First-principles data

[MN12-SX] r-BN (R3m), at 2 GPa: calculated smallest direct gap = 6.337 eV; vs experiment: BN (hexagonal (layered), P63/mmc): smallest direct gap = 6.42 eV (film, 300 K, photocurrent excitation spectroscopy)
[GW (G0W0 from HSE06)] K2SrMgP2 (#115): calculated smallest direct gap = 2.253 eV
[MACE-MPA-0 (machine-learned potential)] Fe2AlV (Cmmm): highest zone-centre vibration of the computed cell = 343.8 cm⁻¹
[PBEsol] Pt2CuAl (#139): bulk modulus = 221 GPa